With PBE+D3(BJ), we obtain for GaAlN2 in P3m1 a calculated band gap of 2.9 eV.
Calculations on MgSnAl4O8 in F-43m with mBJ yield a calculated band gap of 2.5 eV.
Calculations on WReO6 in P4/mmm (biaxially strained by -1.2% in the (001) plane) with DFT-PBEsol yield a calculated band gap of 0.0 eV.
Calculations on ScCuF4 in R-3m with mBJ yield a calculated band gap of 0.4 eV.
With HSE06@PBE, we obtain for GeSi2N4 in P2_1/m a calculated band gap of 5.4 eV.
With HSE06@PBE, we obtain for ordered In0.5Ga0.5S in P-6m2 (-3.6% strain along [0001], no Poisson relaxation) a calculated band gap of 1.6 eV.
Calculations on WGeSi in I4mm (+1.5% biaxial strain in (001), no Poisson relaxation) with DFT-PBEsol yield a calculated band gap of 0.0 eV.
As measured, Se (P3221) has a band gap of 1.86 eV. Calculations on gray elemental selenium with HSE06@PBE yield a calculated band gap of 1.5 eV.
In the lab, HgI2 (P42/nmc) shows a band gap of 2.13 eV (tetragonal, 298 K). Calculations on α-HgI2 in P42/nmc with PBE+D3(BJ) yield a calculated band gap of 1.1 eV.
With rSCAN, we obtain for YCu2PS2 in I4/mmm a calculated band gap of 0.0 eV.
With DFT-r2SCAN, we obtain for MgB2TiO6 in R-3 a calculated band gap of 3.4 eV.
As measured, unstrained TeO3 (R-3c) has an optical gap of 3.1 eV (at an unstated temperature, by diffuse reflectance). Calculations on β-tellurium(VI) oxide (-4.5% biaxial strain in (0001), no Poisson relaxation) with GW (G0W0 from PBE) yield a calculated band gap of 3.3 eV.